According to DFT-HSE06, Mg$_{2}$CdHgZn$_{2}$Te$_{6}$ (space group P2) has a volume of 29.1 Å³ per atom.
At the PET-MAD-S 1.6 (machine-learned potential) level, Be$_{2}$Zn$_{3}$Se$_{4}$Te (space group R3m) shows a volume of 21.6 Å³ per atom.
According to r²SCAN+rVV10, In$_{3}$Ga$_{2}$P$_{4}$As (space group Imm2) (under biaxial strain of -1.5% in the (001) plane) has a volume of 23.4 Å³ per atom.
According to MACE-MPA-0 (machine-learned potential), CsCl-type ScZn has a volume of 18.7 Å³ per atom. In the lab, ScZn (Pm-3m) shows a volume of 18.80 Å³/atom (diffraction).
At the HSE06+D3 level, rhombohedral S (space group R-3) (at 0.5 GPa) shows a volume of 24.3 Å³ per atom. When S (R-3) at ambient pressure is measured, the volume is 24.10 Å³/atom (diffraction).
According to DFT-PBEsol, Co$_{3}$Al$_{2}$Ge$_{2}$ (space group Immm) (under biaxial strain of +0.5% in the (100) plane) has a volume of 12.7 Å³ per atom.
According to MACE-MPA-0 (machine-learned potential), CaMgCd$_{2}$O$_{4}$ (space group Cmmm) has a volume of 12.7 Å³ per atom.
At the DFT-r2SCAN level, KNO2 (space group Imm2) shows a volume of 18.3 Å³ per atom. In the lab, KNO2 (Cm) shows a volume of 18.41 Å³/atom (diffraction).